DFT results

MACE-MPA-0 (machine-learned potential) predicts that Ti6CBi2 (I4/mmm) (remark: doubtful: it relaxed to a cell whose proportions differ from the given one's by over 8%; without LO-TO splitting) has a highest optical phonon frequency at Γ of 488 1/cm. DFT (PBEsol) predicts that the (100) surface of FeCoPt (Imm2) (5.3 Å film) has an avg. NN distance rNN of 2.440 Å, an extent of the slab's atomic coordinates along the surface normal of 3.813 Å and a minimum atomic pair distance r_min of 2.398 Å. HSEsol predicts that Be substituting for Cu (4-fold site) in Cu4O3 (I41/amd) (6.25% Be) has a density of states within about 0.4 eV of the Fermi energy of 0.000 states/eV per atom, a net spin magnetization integrated over the cell of 7 μB and a largest local magnetic moment (spin contribution) of 0.714 μB. DFT (LDA) predicts that the Hf_Ta defect (site 2 of 2) in SrTa₄O₁₁ (No. 182) (1 out of 8) (remark: doubtful: it includes the strain energy of another functional's geometry) has a substitution energy E_sub of 0.96 eV. DFT (r2SCAN) predicts that the Pb_Sb defect in CoZnSb (No. 216) (1 out of 8) has a lattice constant a of 5.865 Å, an average distance from the impurity site to the 4 nearest atoms of 2.623 Å and a volume change per atom of 0.973 %. DFT (r2SCAN) predicts that a (001)-oriented surface of Sc₃Au₂Ga₄ (No. 12) (film thickness 7.3 Å) has a surface energy σ of 1.15 J/m². hybrid DFT (HSE06) predicts that NpPd₃ (No. 221) has a density of states within about 0.4 eV of the Fermi energy of 0.363 states/eV per atom and a largest local magnetic moment (spin contribution) of 3.136 μB. In the lab, it shows an ordered moment of 2 μB (for Np, neutron diffraction). DFT (PBEsol) gives the neutral Vac_C defect (next to 3 Hf and 3 V) in HfV₃Al₂C₂ (No. 156) (simulation box of 32 atoms) a density of states within about 0.4 eV of the Fermi energy of 0.601 states/eV per atom. DFT (PBEsol) predicts that a neutral Au-on-Ga antisite (site 2 of 3) in La2IrAu3Ga4 (P-4m2) (30-atom cell) has a density of states within about 0.4 eV of the Fermi energy of 0.582 states/eV per atom. r2SCAN+D3(BJ)-ATM gives a (100)-oriented surface of ScRhPtIn (No. 119) (film thickness 8.5 Å) (remark: doubtful: it includes the strain energy of another functional's geometry) a surface energy σ of 1.77 J/m². hybrid DFT (HSE06) predicts that IrCo₅ (No. 189) has a largest local magnetic moment (spin contribution) of 2.088 μB. DFT (PBEsol) predicts that SrLa₂P (No. 160) has a density of states within about 0.2 eV of the Fermi energy of 1.332 states/eV per atom and a mean magnitude of the group velocity on the Fermi surface of 1.947 10⁵ m/s. hybrid DFT (HSE06) predicts that a (010)-oriented surface of ordered Cd₀.₄Zn₀.₆Se₀.₄Te₀.₆ (No. 8) (film thickness 8.6 Å) has a computed Eg (direct) of 2.418 eV. DFT (r2SCAN) gives the neutral Hᵢ defect in VPt₁₄Ni (No. 123) (simulation box of 32 atoms) (remark: doubtful) a density of states within about 0.4 eV of the Fermi energy of 1.100 states/eV per atom and a net spin magnetization integrated over the cell of 6.078 μB. hybrid DFT (HSE06) predicts that NiAu₃ (No. 123) (remark: doubtful: it includes the strain energy of another functional's geometry) has an E_f of 0.10 eV per atom. BLYP predicts that a (112̄0)-oriented surface of CsCaSbCl₆ (No. 149) (film thickness 3.5 Å) has a CBM depth below vacuum of 3.87 eV.